Q: What does GW (G0W0@PBE) give for HgSe (P3221)?
A: The calculated Eg^dir is 1.861 eV.
Experimentally, HgSe (F-43m) has a band gap of 0.0 eV (zero-gap material).

Q: What does HSE06@PBE give for HfF2I2 (Cmmm) (+0.8% [100] uniaxial strain)?
A: The calculated Eg^dir is 2.963 eV.

Task: estimate the WC result for WO3 (P4/nmm).
Answer: calculated Eg^dir 0.420 eV
Measurements on WO3 (P21/c) find a smallest direct gap of 3.5 eV (direct optical gap, photoelectrochemical).

Task: estimate the r2SCAN+rVV10 result for As2S3 (C2/m).
Answer: calculated Eg^dir 1.132 eV
In the lab, As2S3 (phase not stated) shows a smallest direct gap of 2.9 eV (single crystal, optical absorption and reflectivity).

Task: estimate the r2SCAN result for polar orthorhombic ZrO2 (-0.5% (001) biaxial strain).
Answer: calculated Eg^dir 4.494 eV
Measurements on unstrained ZrO2 (monoclinic, P21/c) find a smallest direct gap of 5.3 eV (electron energy loss spectroscopy).

Q: What does HSE06@PBE give for CsNaF2 (R-3m) (+0.5% biaxial strain in the (0001) plane)?
A: The calculated Eg^dir is 7.493 eV.

Task: estimate the HSE03 result for RbAgCl2 (P-3m1) (constrained to the RbAgBr2 lattice).
Answer: calculated Eg^dir 3.712 eV

Task: estimate the r2SCAN+rVV10 result for Sn3S2Se4 (Cm).
Answer: calculated Eg^dir 1.131 eV